At the DFT (PBEsol) level, tetragonal Cu7Ge2V [#139] shows an E_form of 0.23 eV atom⁻¹.
At the DFT-LDA level, 1T-NbS2 [P-3m1] shows a near-Fermi-level density of states (DOS, window half-width ≈ 0.2 eV) of 0.573 states/eV per atom and a Fermi-surface average of v_F of 4.632 10⁵ m/s.
Experiment gives unstrained CdCu2GeS4 (Pmn21) a band gap of 2.04 eV (powder, external quantum efficiency edge). According to CAM-B3LYP, wurtzite-stannite CdCu2GeS4 (+1% biaxial strain in the (010) plane) has a computed E_g (direct) of 4.513 eV.
At the MACE-MPA-0 (machine-learned potential) level, hexagonal CsGeSb [#186] shows a lowest q = 0 optical phonon frequency ν_opt (minus sign if imaginary) of 38.13 1/cm.
According to mBEEF, tetragonal CdF6K2Zn [#123] (at 3 GPa) has a volume of 15.1 Å³/atom.
At the r2SCAN meta-GGA level, BeHg3S4 [P-43m] (-1.2% biaxial strain in the (001) plane) shows a hole eff. mass (directional harmonic avg.) of 0.852 mₑ, an E(ε) − E(0) of 1.396 meV per atom and a mean in-plane stress (negative in compression) of -0.809 GPa.
At the r2SCAN meta-GGA level, orthorhombic Pb2SSeSnTe [#63] shows an a-axis lattice constant of 6.236 Å, a cell parameter along the b axis of 18.56 Å, a lattice parameter c of 6.234 Å, a ρ of 7.106 g/cm³ and an average distance from each atom to its closest neighbor of 2.939 Å.
At the r2SCAN meta-GGA level, orthorhombic AuPd3 [#65] shows a bulk modulus B_0 of 177 GPa.
According to r2SCAN meta-GGA, YPd6Sb [P4/mmm] (+2.4% uniaxial strain along [001]) has a near-Fermi-level density of states (DOS, window half-width ≈ 0.2 eV) of 0.424 states/eV per atom, an E(ε) − E(0) of 3.594 meV per atom and an axial stress under uniaxial loading (tensile positive) of 2.863 GPa.
At the DFT-LDA level, tetragonal Ge3Pb [#115] shows an elastic tensor component C33 of 82.59 GPa, an elastic tensor component C44 of 37.20 GPa, a polycrystalline Poisson's ratio ν (Hill average) of 0.276, a speed of sound (longitudinal, polycrystalline) of 3.767 km s⁻¹, an aggregate shear-wave velocity V_S of 2.097 km s⁻¹ and an elastic Debye temperature θ_D of 232.4 K.
As measured, PbSe (Fm-3m) at ambient pressure has a volume of 28.71 Å³/atom (diffraction). According to MS-B86bl, CsCl-type PbSe (at 2 GPa) has a volume of 25.6 Å³/atom.
According to PBEsol+DMFT, HfNbS2Te2 [P3m1] has a computed band gap E_g of 0.00 eV.
According to DFT-LDA, tetragonal Al4CoPt2Ta [#123] has an E_form of -0.57 eV atom⁻¹.
At the EAM (force field) level, orthorhombic AgCo7 [#42] (+1% biaxial strain in the (001) plane) shows a volume of 12.1 Å³/atom.
According to PBEsol+DMFT, orthorhombic Co2La2Mg [#65] (+1.2% uniaxial strain along [001]) has a long-time d-shell moment in the paramagnet (maximum over sites) of 0.388 μ_B, a highest instantaneous on-site magnetic moment of the d electrons of 1.482 μ_B and a quasiparticle mass enhancement of 1.444.
At the r2SCAN meta-GGA level, orthorhombic CSi5 [#21] (+1.5% biaxial strain in the (010) plane) shows an a-axis lattice constant of 5.136 Å, a cell parameter along the b axis of 14.98 Å, a lattice parameter c of 5.193 Å, a ρ of 2.534 g/cm³, an average distance from each atom to its closest neighbor of 2.115 Å and a smallest first-neighbour distance of silicon of 2.009 Å.
According to DFT-LDA, orthorhombic Br4Li2Mg [#65] has an electron band mass of 0.28 mₑ.
According to HSE06 hybrid DFT, trigonal Ge2S2TeZn [#164] (on the lattice of Ge2SnS2Te) has a computed E_g (direct) of 1.410 eV.
According to PET-MAD-S 1.6 (machine-learned potential), InAl5P2Bi4 [Cm] has a Voigt–Reuss–Hill shear modulus of 26.14 GPa, an E_Hill of 66.95 GPa, a polycrystalline Poisson's ratio ν (Hill average) of 0.281, a speed of sound (longitudinal, polycrystalline) of 3.945 km s⁻¹, an aggregate shear-wave velocity V_S of 2.178 km s⁻¹ and an elastic Debye temperature θ_D of 235.7 K.
At the HSE06+BSE level, monoclinic BiBrClO4SbSr2 [#6] shows an E_b (lowest direct exciton) of 0.758 eV, a lowest bright exciton energy of 3.996 eV and a RI at 589 nm (incl. excitons) of 2.126.
At the DFT (PBEsol) level, tetragonal Sn3U [#123] (+3% biaxial strain in the (110) plane) shows an ε_⊥ (normal to the (110) plane) of -1.629 %.
At the TM level, rhombohedral Ir3Se4 [#166] (remark: doubtful: it includes the strain energy of another functional's geometry) shows an E_form of 0.00 eV atom⁻¹.
In the lab, O3Sc2 (Ia-3) shows a band gap of 6.0 eV (approximate). At the r2SCAN meta-GGA level, orthorhombic O3Sc2 [#61] shows a computed E_g (direct) of 4.506 eV.
At the r2SCAN meta-GGA level, tetragonal Bi3KMg4 [#123] shows an E_form of -0.46 eV atom⁻¹.
According to DFT (PBEsol), PbSnO3 [P4/mbm] has a median of the optical transition energies of 5.987 eV.
At the HISS level, V5Mo4 [P-3m1] shows a computed band gap E_g of 0.00 eV.
At the r2SCAN meta-GGA level, orthorhombic Ge2Ni [#64] (-2% biaxial strain in the (010) plane) shows a maximum distance from Ge to its first-shell neighbors of 3.099 Å and an ε_⊥ (normal to the (010) plane) of 1.490 %.
In the lab, O2Ti (anatase, I41/amd) shows a smallest direct gap of 3.98 eV (experiment quoted from earlier work). At the MGGAC level, baddeleyite O2Ti shows a computed E_g (direct) of 3.097 eV.
According to HSE06 hybrid DFT, rhombohedral Al4InP4Sb [#160] (+3% biaxial strain in the (0001) plane) has an a-axis lattice constant of 4.144 Å, a lattice parameter c of 48.64 Å, a ρ of 3.226 g/cm³, an average distance from each atom to its closest neighbor of 2.407 Å, a smallest first-neighbour distance of antimony of 2.597 Å and a maximum distance from Sb to its first-shell neighbors of 2.807 Å.
According to DFT (PBEsol), tetragonal CoPt3 [#129] (remark: without LO-TO splitting) has a maximum zone-center phonon frequency (no LO-TO splitting) of 254 1/cm.
At the HSE06+D3 level, monoclinic Ga2In2SSe3 [#6] (-3.6% biaxial strain in the (001) plane, other dimensions held) shows a computed band gap E_g of 2.13 eV.
At the r2SCAN meta-GGA level, tetragonal CuGaMg4 [#97] (at 4 GPa) shows a relative volume change of -5.974 %.